[EAM (force field)] Ni5Al (space group Cmmm), -4.5% uniaxial strain along [001], other dimensions held (remark: without LO-TO splitting): maximum zone-center phonon frequency (no LO-TO splitting) = 397 cm-1
[SevenNet-l3i5 (machine-learned potential)] rhombohedral ordered SnS0.2Se0.6Te0.2 (space group R3m, No. 160), -0.75% uniaxial strain along [0001] (remark: without LO-TO splitting): maximum zone-center phonon frequency (no LO-TO splitting) = 196 cm-1
[HSE06] tetragonal Mg2PdNi (space group P4/mmm, No. 123) (remark: without LO-TO splitting): maximum zone-center phonon frequency (no LO-TO splitting) = 320 cm-1
[PBEsol] monoclinic SiO2 (space group C2, No. 5), -2.4% biaxial strain in the (010) plane, other dimensions held (remark: without LO-TO splitting): maximum zone-center phonon frequency (no LO-TO splitting) = 1198 cm-1; vs experimental value: unstrained SiO2 (rutile (stishovite), P42/mnm): highest zone-centre phonon 967 cm⁻¹ (Raman scattering)
[r2SCAN] monoclinic FeCr2S4 (space group C2/m, No. 12), at 12 GPa (remark: without LO-TO splitting): maximum zone-center phonon frequency (no LO-TO splitting) = 480 cm-1; vs experimental value: FeCr2S4 (cubic spinel, Fd-3m) at ambient pressure: highest zone-centre phonon 380 cm⁻¹ (single crystal, FIR reflectivity)
[r2SCAN] orthorhombic MnFe2 (space group Cmcm, No. 63), +1.2% biaxial strain in the (100) plane (remark: without LO-TO splitting): maximum zone-center phonon frequency (no LO-TO splitting) = 306 cm-1
[HSE06] CaAuCuGe2 (space group I-4m2) (remark: without LO-TO splitting): maximum zone-center phonon frequency (no LO-TO splitting) = 248 cm-1
[PBEsol] tetragonal LaY4Ag (space group P4/mmm, No. 123) (remark: without LO-TO splitting): maximum zone-center phonon frequency (no LO-TO splitting) = 131 cm-1
[r2SCAN] tetragonal BSi2P (space group I-42d, No. 122), at 4 GPa (remark: without LO-TO splitting): maximum zone-center phonon frequency (no LO-TO splitting) = 794 cm-1
[r2SCAN] hexagonal ZrO (space group P-62m, No. 189), +0.8% uniaxial strain along [1-100] (remark: without LO-TO splitting): maximum zone-center phonon frequency (no LO-TO splitting) = 523 cm-1
[PBEsol] Rb2CN2 (space group C2/m) (remark: without LO-TO splitting): maximum zone-center phonon frequency (no LO-TO splitting) = 1981 cm-1
[PBEsol] tetragonal AgHg2GaS4 (space group I-42m, No. 121), +1% biaxial strain in the (001) plane (remark: without LO-TO splitting): maximum zone-center phonon frequency (no LO-TO splitting) = 327 cm-1
[PBEsol] hexagonal AgCuCo2O4 (space group P-6m2, No. 187) (remark: without LO-TO splitting): maximum zone-center phonon frequency (no LO-TO splitting) = 703 cm-1
[r2SCAN] rhombohedral KNbO3, +1.5% uniaxial strain along [1-100] (remark: without LO-TO splitting): maximum zone-center phonon frequency (no LO-TO splitting) = 610 cm-1; vs experimental value: unstrained KNbO3 (R3m): highest zone-centre phonon 600 cm⁻¹ (A1(TO) frequency)
[PET-OMAD-S (machine-learned potential)] monoclinic CsGaTe2 (space group C2, No. 5) (remark: without LO-TO splitting): maximum zone-center phonon frequency (no LO-TO splitting) = 231 cm-1
[PBEsol] TaWMo2As4 (space group Amm2) (remark: without LO-TO splitting): maximum zone-center phonon frequency (no LO-TO splitting) = 286 cm-1
[SevenNet-l3i5+D3(BJ) (machine-learned potential)] SbBr3 (space group P-1), at 1 GPa (remark: without LO-TO splitting): maximum zone-center phonon frequency (no LO-TO splitting) = 179 cm-1
[PET-MAD-S 1.6 (machine-learned potential)] orthorhombic InBPAs (space group Pmm2, No. 25) (remark: without LO-TO splitting): maximum zone-center phonon frequency (no LO-TO splitting) = 619 cm-1
[PBEsol] trigonal ordered Ga0.75Al0.25P0.5As0.5 (space group P3m1, No. 156), +2.4% uniaxial strain along [1-100], other dimensions held (remark: without LO-TO splitting): maximum zone-center phonon frequency (no LO-TO splitting) = 406 cm-1
[HSE06] orthorhombic ordered Ga0.8Al0.2P0.8Sb0.2 (space group Imm2, No. 44), -2% biaxial strain in the (001) plane (remark: without LO-TO splitting): maximum zone-center phonon frequency (no LO-TO splitting) = 456 cm-1
[MACE-MPA-0 (machine-learned potential)] LaSb2O4I (space group P4/mmm) (remark: without LO-TO splitting): maximum zone-center phonon frequency (no LO-TO splitting) = 481 cm-1
[HSE06] BaAu2Sn2 (space group I4/mmm), +1.5% shear strain between [110] and [001] (remark: without LO-TO splitting): maximum zone-center phonon frequency (no LO-TO splitting) = 135 cm-1
[MACE-MPA-0+D3(BJ) (machine-learned potential)] orthorhombic ZnBiI (space group Cmcm, No. 63), -0.8% uniaxial strain along [001] (remark: without LO-TO splitting): maximum zone-center phonon frequency (no LO-TO splitting) = 169 cm-1
[EAM (force field)] monoclinic Ti2TaW5 (space group C2/m, No. 12) (remark: without LO-TO splitting): maximum zone-center phonon frequency (no LO-TO splitting) = 291 cm-1